Computed values

When Cu2CdGeTe4 in I-4 (-4.5% biaxial strain in the (001) plane) is calculated with vdW-DF2, the calculated band gap is 0.00 eV.

We ran HSE06 on Fe₁₇La₂ in R3̄m (ε_biax = +1% in the (0001) plane) and found that its net moment is 2.37 μB/atom.

As measured, unstrained SiO2 (C2221) has a volume of 15.08 Å³/atom (diffraction). When orthorhombic tridymite (silicon(IV) oxide) in C222₁ (-1% strain applied along the [100] axis) is calculated with Tersoff (force field), the volume is 15.6 Å³/atom.

When HI₂Sc in R3m is calculated with rVV10, the energy of formation is -1.23 eV/atom.